Simulation summary

Compound	Space group	Case	Functional	Volume [Å³/atom]	expt.
Ta9Sn2Pb	C2/m, no. 12	-2.4% (100) biaxial strain	HSE03+SOC	18.4	-
PbMg4SeTe4	I4/mmm	at 2 GPa	LDA	25.2	-
Ti2ZrVGe2	P-4m2, no. 115	-1.5% (001) biaxial strain	HSE06	16.4	-
ordered AlP0.75As0.25	P3m1, no. 156	-	PBEsol	21.1	-
VNb5N3	Cm, no. 8	-	PBEsol	12.7	-
FeCd2Ag	P4/mmm	+1% biaxial strain in the (001) plane	r2SCAN	17.5	-
IrAl2	P-62m	-	AM05	14.3	-
Sc2TiRh3	P4/mmm, no. 123	-	r2SCAN+SOC	16.0	-
Cr3Si-type V3Pt	-	+2.4% (001) biaxial strain	r2SCAN	14.1	unstrained V3Pt (Pm-3n): volume 13.95 Å³/atom (diffraction)
ZnSe	R3m	-	LDA	21.7	ZnSe (F-43m): volume 22.76 Å³/atom (diffraction)
AlB2-type HfB2	-	uniaxial strain ∥ [11-20]: +1.5%	r2SCAN	10.0	unstrained HfB2 (P6/mmm): volume 9.90 Å³/atom (diffraction)
SnS2	R-3m, no. 166	uniaxial strain ∥ [1-100]: +3%	rVV10	23.9	-